Computed values

compound, symmetry, method, volume [Å³ per atom], lab value
AlKBr4, I41/a, r²SCAN, 34.0, -
LiRhSeS, P-3m1, r2SCANh, 16.8, -
PdTe2, P-3m1, r2SCAN+rVV10, 24.5, "volume = 23.90 Å³/atom (113 K, diffraction)"
Sb16O23, P-421m, r²SCAN, 18.5, -
Pb2CaPo3, P-3m1, r2SCAN+rVV10, 35.9, -
ThLi2Br6, P-31m, r2SCAN+rVV10, 28.4, -
CdLi5O3, P21/m, HSE06, 9.7, -
Sn(SO4)I2, P4/nmm, r2SCAN+rVV10, 25.6, -
KBBr4, Pnna, r²SCAN, 31.5, -
AuLaSb2, P4/nmm, r2SCAN+rVV10, 26.8, volume = 25.66 Å³/atom (diffraction)
CsPbCO3F, P-6m2, r²SCAN, 18.1, "volume = 18.35 Å³/atom (293 K, diffraction)"
Ga2Ca3P4, C2/c, r²SCAN, 22.3, -
MgMn2F6, R3, r2SCAN+U, 13.5, -
InKCl3, R-3, r2SCAN+rVV10, 31.0, -
Ta2SrO6, P4/mmm, r²SCAN, 13.7, Ta2SrO6 (Pnma): volume = 13.12 Å³/atom (diffraction)
NaB2P2, Pmm2, r²SCAN, 17.0, -
Sr2Se2S, I41md, r2SCAN+rVV10, 26.1, -
Mg2SrN2, P63/mmc, r2SCAN+rVV10, 14.2, -
MoV2O8, Pmn21, r²SCAN, 13.2, MoV2O8 (Cmm2): volume = 13.18 Å³/atom (diffraction)
NbTlTeO5, Cc, r2SCAN+rVV10, 15.9, -
Ca4Al6O13, I-43m, r²SCAN, 14.8, volume = 15.12 Å³/atom (diffraction)
TlICl, R-3m, r2SCAN+rVV10, 43.2, -
GaInMg2, Pmmm, r²SCAN, 20.6, -
Ta4ZrH5, Cccm, r²SCAN, 10.6, -
Nb2BaK2O7, I4/mmm, r²SCAN, 14.8, -
cubic CsGeBr3, -, r²SCAN, 34.1, -
AlPdLiSi, F-43m, r²SCAN, 13.6, -
La2MgO4, I4/mmm, r²SCAN, 13.7, -
Sc2NS, P63/mmc, r²SCAN, 14.3, -
Ti3AlN, P63/mmc, GGA-PBE, 14.2, -
Na2ZnBr4, I-42m, r2SCAN+rVV10, 33.3, Na2ZnBr4 (Pnma): volume = 29.81 Å³/atom (diffraction)
BeNiAs, F-43m, r²SCAN, 12.6, -